GGA-PBE run on CrNiP8 (P-31c, No. 163) finished: K0 = 125 GPa
r2SCAN+rVV10 run on SrCrF4 (Cmc2_1, No. 36) finished: net magnetic moment μ = 0.0 μ_B/atom
r²SCAN run on KCoP (P4/nmm, No. 129) finished: V/N = 25 Å³ per atom
r2SCAN+D4 run on C2H7As (Cmc21) finished: density = 1.58 g/cm3, energy relative to competing phases = 132 meV per atom
r2SCAN+U run on K2CoV2O7 (P-421m) (remark: the magnetic order is undecided) finished: net magnetic moment μ = 0.2 μ_B/atom
r2SCAN+U, with Eu²⁺ and U = 5 eV run on EuIF (Pnma, No. 62) finished: Eg (r2SCAN+U, 4f electrons included) = 3.77 eV
r2SCAN+D4 run on HSI (P21) finished: V/N = 25 Å³ per atom
r²SCAN run on Mn2CoPt4 (P2/m) finished: V/N = 14 Å³ per atom
GW (G0W0@r2SCAN) run on ZrMo2O8 (zirconium(IV) molybdate) (C2/m, No. 12) finished: calculated band gap Eg = 4.8 eV
r2SCAN+U run on Ca2Ni3F12 (R-3, No. 148), species: H2O finished: exothermicity of the H2O uptake reaction = 3.17 eV per molecule, first-step gravimetric H2O capacity = 3.7 %
r²SCAN run on RbBi2BrF6 (P-3m1, No. 164) finished: clamped-ion permittivity ε∞ computed with the r2SCAN functional = 3.38
r²SCAN run on YbBiO4 (Fddd) (remark: the magnetic order is undecided) finished: net magnetic moment μ = 0.0 μ_B/atom
r2SCAN+rVV10 run on NaH4BO4 (sodium tetrahydroxoborate) (P2_1, No. 4) finished: V/N = 8 Å³ per atom; vs measured: NaH4BO4 (P21/c): volume = 8.88 Å³/atom (diffraction)
r2SCAN+rVV10 run on LiLu5Se8 (Cm, No. 8) finished: ΔHf = -2.0 eV atom⁻¹
r²SCAN run on ZnTa2O6 (zinc tantalate) (P4_2/mnm, No. 136) finished: V/N = 11 Å³ per atom; vs measured: ZnTa2O6 (Pbcn): volume = 11.32 Å³/atom (diffraction)
HSE run on NaAgBi2O4 (C2) finished: calculated min. direct gap = 1.79 eV
r²SCAN run on ZrFe5Pt4 (P4/m, No. 83) finished: ΔHf = -0.4 eV atom⁻¹
GGA-PBE run on Ni2Hf3Ta2O13 (Pmm2, No. 25) finished: density = 7.13 g/cm3, energy relative to competing phases = 88 meV per atom, cohesive energy per atom = 6.91 eV atom⁻¹, electronic density of states at the Fermi level N(EF) = 0.16 per eV per atom
r²SCAN run on TiMnPd2 (I4/mmm) finished: V/N = 15 Å³ per atom
r²SCAN run on GdF3 (Pnma) finished: ΔHf = -4.4 eV atom⁻¹; vs measured: formation enthalpy = -1699 kJ/mol, or -4.402 eV/atom (298.15 K, calorimetry)
r2SCAN+rVV10 run on Ta3NiSe (P4/nmm) finished: ΔHf = -0.2 eV atom⁻¹
r²SCAN run on Rb2RhO2 (C2/m, No. 12) (remark: the magnetic order is undecided) finished: largest atom-resolved magnetic moment = 0.48 μ_B, magnetic polarization J = 0.00 T, energy by which FM order is favored over the best competing order = -0.7 meV per magnetic atom
GGA-PBEsol run on Fe2BeB2 (P4/mbm) finished: net magnetic moment μ = 0.4 μ_B/atom
r²SCAN run on TlLaMnO4 (P4/nmm, No. 129) finished: ΔHf = -2.2 eV atom⁻¹
r²SCAN run on MnCo2PdN (P4mm, No. 99) finished: net magnetic moment μ = 0.0 μ_B/atom
r²SCAN run on Pd6GeSiP (P-6, No. 174) finished: ΔHf = -0.6 eV atom⁻¹
r²SCAN run on antiperovskite Co3SnC finished: ΔHf = 0.1 eV atom⁻¹
r2SCAN+U run on Ba2CrOsO6 (Fm-3m, No. 225) finished: net magnetic moment μ = 0.0 μ_B/atom
r2SCAN0 run on K3AcBr6 (R-3, No. 148) finished: V/N = 43 Å³ per atom
r2SCAN+rVV10 run on AcBiPo (I4/mmm, No. 139) finished: ΔHf = -1.3 eV atom⁻¹
r²SCAN run on TcMnSb (Cm, No. 8) finished: ΔHf = 0.0 eV atom⁻¹
r²SCAN run on C14 Laves phase TiFe2 (P6_3/mmc, No. 194) finished: V/N = 13 Å³ per atom; vs measured: volume = 13.00 Å³/atom (diffraction)